* TiMnRhPb (F-43m): HSE06 hybrid DFT modulus of rigidity (Hill average) 98.25 GPa, Young's modulus E in the Hill approximation 250.7 GPa, elastic tensor component C11 297.9 GPa, elastic tensor component C12 130.5 GPa, elastic tensor component C44 109.4 GPa, ν_VRH 0.276
* CSi₇ (Pm, monoclinic): r2SCAN meta-GGA mean atomic volume 17 Å³ per atom
* Cs₂SeN₂ (R3̄m, rhombohedral): SCAN orientationally averaged effective hole mass (harmonic average) 1.706 m0
* Mg5ZnO6 (P-4m2): r2SCAN meta-GGA mean atomic volume 14 Å³ per atom
* ordered MgSn₀.₅Si₀.₅O₃ (R3, rhombohedral): DFT (PBEsol) bulk elastic modulus 168 GPa
* LiAg₄I₅ (R3̄m, rhombohedral): DFT (PBEsol) (remark: without LO-TO splitting) highest optical phonon frequency at Γ 257 cm-1
* SnKSb (R3m, rhombohedral): LDA (VWN) (remark: doubtful: the gap is so narrow that the bands may be inverted) electron effective mass m* 0.09 m0
* CaFe2O4-type strontium indate: r2SCAN meta-GGA enthalpy of formation -2.2 eV/atom
* SrMg3La2 (P4/mmm): MACE-MPA-0 (machine-learned potential) modulus of rigidity (Hill average) 18.74 GPa, Young's modulus E in the Hill approximation 47.06 GPa, elastic tensor component C11 47.02 GPa, elastic tensor component C12 25.65 GPa, elastic tensor component C13 25.12 GPa, elastic tensor component C33 43.23 GPa
* Al₄Ni₂IrRu (Pmm2, orthorhombic): r2SCAN meta-GGA enthalpy of formation -0.8 eV/atom
* In₄HgSb₄S (R3m, rhombohedral), uniaxial strain ε = -1% along [11̄00]: DFT (PBEsol) (remark: without LO-TO splitting) highest optical phonon frequency at Γ 292 cm-1
* Mg2CdZnTe4 (R3m): DFT (PBEsol) calculated minimum direct band gap 1.132 eV
* Ga₃Y₆Mg₂Si (I4mm, tetragonal): SCAN average DOS within approximately ±0.4 eV of the Fermi level 0.630 states/eV per atom
* magnesium germanium nitride (R3m, rhombohedral), uniaxial strain ε = +1% along [0001]: TPSS calculated minimum direct band gap 0.233 eV; vs experiment: MgGeN2 (Pna21): band gap 4.28 eV (film, optical transmittance)
* VZn₂AcN₄ (I4̄2m, tetragonal), uniaxial strain ∥ [001]: +2%, transverse dimensions constant: MACE-MPA-0+D3(BJ) (machine-learned potential) σ (uniaxial, tension positive) 2.794 GPa
* beryllium nitride (P6₃/mmc, hexagonal): HSE06 hybrid DFT calculated minimum direct band gap 6.191 eV; vs experiment: Be3N2 (Ia-3): band gap 3.8 eV (film, ellipsometry)
* AlGaSe₃ (Cc, monoclinic): SCAN+rVV10 electron effective mass m* 0.22 m0
* Bi₂Sr₂Ba (P3̄m1, trigonal): DFT (PBEsol) (remark: doubtful: it relaxed to a cell whose proportions differ from the given one's by over 8%) bulk elastic modulus 26 GPa
* Rb2Mg2AsSb (P4mm): DFT-LDA calculated band gap 1.0 eV
* ordered AlP₀.₆Sb₀.₄ (R3m, rhombohedral): optB88-vdW mean atomic volume 24 Å³ per atom
* Zn₆SeTe₅ (R3, rhombohedral): r²SCAN+D3(BJ) electron effective mass m* 0.13 m0
* Ti₂WVSi₄ (Pmm2, orthorhombic): SevenNet-l3i5 (machine-learned potential) (remark: without LO-TO splitting) highest optical phonon frequency at Γ 397 cm-1
* ordered Cs₀.₅Na₀.₅ZnSb (P3̄m1, trigonal): DFT (PBEsol) (remark: without LO-TO splitting) highest optical phonon frequency at Γ 205 cm-1
* Ru₂SrO₆ (P3̄1m, trigonal), -0.8% (101̄0) biaxial strain: r²SCAN+rVV10 total energy per atom referenced to zero strain 0.634 meV per atom, half-trace of the in-plane stress tensor (compression negative) -0.984 GPa
* ordered Pt₅Sn₀.₅Ge₀.₅ (P1̄, triclinic): MACE-MPA-0 (machine-learned potential) min. optical phonon freq. at Γ (imag. as negative) 27.84 cm-1
* CuAs (P3̄m1, trigonal): DFT (PBEsol) mean atomic volume 17 Å³ per atom
* MgCa₂N₆C₆O₆ (R3̄, rhombohedral): r²SCAN+D3(BJ)-ATM mean atomic volume 10 Å³ per atom
* Be₄S₃O (P4̄3m, cubic): AM05 average ε∞ 5.232, direction-averaged n(0) 2.287, optical anisotropy Δn (ne − no) 0.000
* strontium hexafluoroplumbate (Fm3̄m, cubic): DD-r²SCANH calculated band gap 10.1 eV
* AlGa₅P₄As₂ (P3m1, trigonal), uniaxial strain ε = +1% along [112̄0]: DFT (PBEsol) min. optical phonon freq. at Γ (imag. as negative) 41.09 cm-1
* Sn₂BO₃Br (P321, trigonal), with the lattice vectors of Pb₂BO₃Br: HSE06 hybrid DFT calculated band gap 3.6 eV
* AuPtLaZn (R3m, rhombohedral): DFT (PBEsol) elastic tensor component C13 75.18 GPa, elastic tensor component C33 122.4 GPa, elastic tensor component C44 33.75 GPa, unscreened plasma energy averaged over polarisation directions 4.960 eV, bare in-plane plasma frequency ωp,ab 5.462 eV, free-carrier plasma energy in the c direction 3.760 eV